First-principles data

crystal & symmetry & system & theory & remark & result & experimental value \\
\hline
Rb2MnH4 & I4/mmm & - & PBEsol+SOC & not the ground state & DOS within ~0.2 eV of E_F 0.482 states/eV per atom; largest single-site spin moment (m_max) 3.802 μ_B; maximum magnitude of the site-projected orbital moment 0.026 μ_B & - \\
Pt7Cu & Fm-3m & at 10 GPa & rMS-RPBEl & - & DOS within ~0.2 eV of E_F 1.051 states/eV per atom & - \\
VNb2CN2 & No. 164 & at the lattice parameters of TaNb2CN2 & LDA (VWN) & - & DOS within ~0.2 eV of E_F 0.670 states/eV per atom; largest single-site spin moment (m_max) 0.000 μ_B & - \\
PuGe3 & No. 221 & - & HISS & not the ground state & DOS within ~0.2 eV of E_F 0.571 states/eV per atom; spin polarisation of the electronic states near the Fermi level 23.49 %; largest single-site spin moment (m_max) 4.637 μ_B & - \\
SrCaPd2Cd4Si2 & C2 & - & DFT-PBEsol & - & DOS within ~0.2 eV of E_F 0.507 states/eV per atom & - \\
NiWP2 & P63/mmc & - & HSE12s & - & DOS within ~0.2 eV of E_F 0.179 states/eV per atom; G_Hill 123.8 GPa; Young's modulus (Voigt–Reuss–Hill average) 311.6 GPa; C11 354.8 GPa; C12 134.4 GPa; C13 150.0 GPa & - \\
Ba3Zn2Sn4 & No. 12 & biaxial ε_∥ = +2%, (001) plane & optB88-vdW & - & DOS within ~0.2 eV of E_F 0.238 states/eV per atom & - \\
Ti2AuAl & No. 139 & - & DFT-PBEsol & - & DOS within ~0.2 eV of E_F 1.261 states/eV per atom; Fermi velocity averaged over the Fermi surface 3.058 10⁵ m/s & - \\
Pd2AuTe6 & No. 162 & biaxial ε_∥ = +1.2%, (0001) plane & DFT-PBEsol & - & DOS within ~0.2 eV of E_F 0.516 states/eV per atom; E_strain 2.381 meV atom⁻¹; average in-plane stress (tensile positive) 1.362 GPa & - \\
CaPdSn6 & No. 123 & - & DFT-PBEsol & - & DOS within ~0.2 eV of E_F 0.515 states/eV per atom & - \\
L21 Co2FeAl & - & - & DFT-r2SCAN & - & DOS within ~0.2 eV of E_F 0.281 states/eV per atom; Fermi velocity averaged over the Fermi surface 6.043 10⁵ m/s; spin polarisation of the electronic states near the Fermi level 31.48 %; largest single-site spin moment (m_max) 2.947 μ_B; μ_orb of the most magnetic element 0.037 μ_B & CoFe0.5Al0.5 (Pm-3m): ordered moment 2.68 μB (film, 10 nm, for Fe, 300 K, XMCD sum rules) \\
MoNi5 & P-62m & - & PBEsol+SOC & - & DOS within ~0.2 eV of E_F 1.145 states/eV per atom & - \\
PdAgSn6 & No. 2 & at the lattice parameters of PdNiSn6 & DFT-HSE06 & - & DOS within ~0.2 eV of E_F 0.360 states/eV per atom & - \\
ScHf2VC4 & No. 10 & biaxial ε_∥ = -3%, (010) plane & DFT-PBEsol & - & DOS within ~0.2 eV of E_F 0.194 states/eV per atom; E_strain 36.33 meV atom⁻¹; average in-plane stress (tensile positive) -17.91 GPa & - \\
Hf3SnC4 & No. 6 & - & LAK & - & DOS within ~0.2 eV of E_F 0.305 states/eV per atom & - \\
NbSnS2Se2 & No. 164 & - & HSE06+D3(BJ) & - & DOS within ~0.2 eV of E_F 0.277 states/eV per atom & - \\